How well do first-principles methods describe D023 HfAl3 (I4/mmm)?

Resistivity at 300 K: calculated: the Boltzmann equation for a metal (on r²SCAN's electron-phonon coupling, with PBEsol's spin-orbit correction) 11.55 μΩ cm; r2SCAN 11 μΩ cm; PBEsol with spin–orbit coupling 12 μΩ cm | measured: 16.8 μΩ cm (293 K)
Formation energy: calculated: PET-OMat-S (machine-learned potential) -0.381 eV/atom; PBE -0.4 eV/atom; SCAN -0.423 eV/atom; optB86b-vdW -0.407 eV/atom; TPSS -0.41 eV/atom; HSE06 -0.451 eV/atom; PBEsol -0.411 eV/atom; LDA -0.428 eV/atom; r2SCAN -0.439 eV/atom; PET-OMat (a learned potential that was trained on PBE), at its own relaxed structure and not DFT's -0.381 eV/atom; PBE0 -0.47 eV/atom; vdW-DF2 -0.38 eV/atom; r²SCAN, corrected for spin-orbit coupling -0.439 eV/atom; HSE06, corrected for spin-orbit coupling -0.451 eV/atom | measured: -148 kJ/mol, or -0.3835 eV/atom (formation enthalpy, powder, 300 K, high-temperature direct drop calorimetry); -148 kJ/mol, or -0.384 eV per atom (formation enthalpy, give or take 0.021, at 300 K, by direct drop calorimetry)
Melting point: calculated: r2SCAN 1780 K | measured: 1863 K (assessed phase diagram)